First-principles data

| Formula | Symmetry | Case | Theory | Heat of formation [eV atom⁻¹] | measured |
|---|---|---|---|---|---|
| TlCa₄O₅ | I4/m | - | r2SCAN+rVV10 | -2.74 | - |
| SrZrGeO₅ | C2/c | - | r²SCAN | -2.98 | - |
| Ni3Au4 | I4/mmm | - | r²SCAN | 0.09 | - |
| Hf₄CoPt | I422 | - | r²SCAN | -0.49 | - |
| Sc2Hf3N4 | P-3m1 | - | r²SCAN | -1.90 | - |
| Cd₂ZnSe₃ | Imm2 | - | HSEsol | -0.77 | - |
| Pb₃CdSe₄ | Pm3̄m | - | vdW-DF3-opt2 | -0.50 | - |
| SrNiSn₂ | Cmcm | - | r²SCAN | -0.52 | - |
| BaGa₂Sb₂O₇ | C2 | - | r2SCAN+rVV10 | -2.06 | - |
| Sc₃RhZn₂ | P3̄m1 | - | r²SCAN | -0.63 | - |
| Ni₂Se₃ | P3̄1c | - | r2SCAN+rVV10 | -0.34 | - |
| Ti₄Ni₃Ga | R3̄m | - | r²SCAN | -0.38 | - |
| CrAs | P6₃/mmc | - | r²SCAN | -0.40 | - |
| Y₄MgCo | F4̄3m | - | r²SCAN | -0.06 | - |
| Y₃SbTe₂ | Immm | - | r2SCAN+rVV10 | -1.54 | - |
| ScAlO₃ perovskite | - | - | r²SCAN | -3.57 | - |
| Ca₂P₂Se₆ | P2₁/c | - | r²SCAN | -1.05 | - |
| Ca5GeSi2 | I4/mcm | - | r²SCAN | -0.63 | - |
| ZnBeTe₂ | P4̄m2 | - | HSE06+D3 | -0.47 | - |
| Bi₂O₂(BO₃) | Cmc2₁ | - | r2SCAN+rVV10 | -1.64 | - |
| InGeSe | R-3m | - | r²SCAN | -0.45 | - |
| La₄Pd₅Cu₂ | P2/m | - | r²SCAN | -0.69 | - |
| CsCl-type ZrCo | - | ISPIN = 1 | r²SCAN | -0.12 | ZrCo (Pm-3m): formation enthalpy = -71.6 kJ/mol (298 K, direct synthesis calorimetry) |
| Ca5Cu2N4 | P4/ncc | - | r2SCAN+rVV10 | -0.83 | - |
| PtSnO₄ | I4₁md | - | HSE06 | -1.08 | - |
| BeAl₂S₄ | I4̄ | - | HSE06 | -1.20 | - |
| CdSn₃Ta₂O₉ | Cm | - | r²SCAN | -2.12 | - |
| CIPS (CuInP2S6) | Cc | - | r²SCAN | -0.45 | - |
| SrAl3Si | I4mm | - | r²SCAN | -0.26 | - |
| Nd₆ErTe₈ | Fm3̄m | - | r2SCAN+rVV10 | -1.70 | - |
| Hf3Ni4Ge4 | Immm | - | r²SCAN | -0.69 | - |
| ZrBiH | P-6m2 | - | optB86b-vdW | -0.48 | - |